DFT results

GGA-PBEsol predicts that tetragonal Li2GaVO4 (I-4) has a net magnetic moment μ of 0.25 μB/atom.
r2SCAN+rVV10 predicts that monoclinic Zn5NiO6 (C2/m) has a net magnetic moment μ of 0.17 μB/atom.
PBEsol+SOC gives trigonal SrMoF6 (P312) (-0.8% (11-20) biaxial strain) a net magnetic moment μ of 0.25 μB/atom.
rSCAN predicts that hexagonal ZrNbVN3 (P6322) has a net magnetic moment μ of 0.11 μB/atom.
GGA-PBEsol predicts that Fe3Al2Ge (P-3m1) (on the lattice of Fe3Al2Si) has a net magnetic moment μ of 0.15 μB/atom.
HSE predicts that hexagonal VFeSb (P63/mmc) (under uniaxial strain of +1.5% in the [1-100] direction) (remark: doubtful) has a net magnetic moment μ of 1.20 μB/atom.
r²SCAN gives inverse Heusler Fe2CoSi (+1.5% (001) biaxial strain) a net magnetic moment μ of 1.36 μB/atom. When unstrained Fe2CoSi (F-43m) is measured, the saturation moment per atom is 1.3 μB (polycrystal, 1.8 K, SQUID magnetometry).
r²SCAN predicts that monoclinic ordered MnS0.75Te0.25 (Cm) (remark: not the ground state) has a net magnetic moment μ of 2.50 μB/atom.
GGA-PBEsol predicts that orthorhombic FeAl (Imma) (+3% equibiaxial strain in (001), other strain components zero) has a net magnetic moment μ of 0.94 μB/atom.
r²SCAN predicts that tetragonal HfZrVNi (P4mm) has a net magnetic moment μ of 0.47 μB/atom.
r²SCAN gives tetragonal FePt3 (P4/mmm) a net magnetic moment μ of 0.00 μB/atom. In the lab, FePt3 (disordered fcc, Fm-3m) shows a saturation moment per atom of 1 μB (disordered by cold working, low temperature).
optB88-vdW predicts that orthorhombic Ti3Ag5 (Amm2) has a net magnetic moment μ of 0.31 μB/atom.
v2-sregTM predicts that W2CrFe (Fm-3m) (on the lattice of Ta2CrFe) has a net magnetic moment μ of 0.46 μB/atom.
optB88-vdW gives monoclinic MnFe2Pt3 (P2/m) (remark: not the ground state) a net magnetic moment μ of 1.70 μB/atom.
r²SCAN gives Ba2Eu2InGa3Al4 (I4mm) a net magnetic moment μ of 1.17 μB/atom.
PBEsol+SOC gives MoNbAl6 (C2/m) a net magnetic moment μ of 0.06 μB/atom.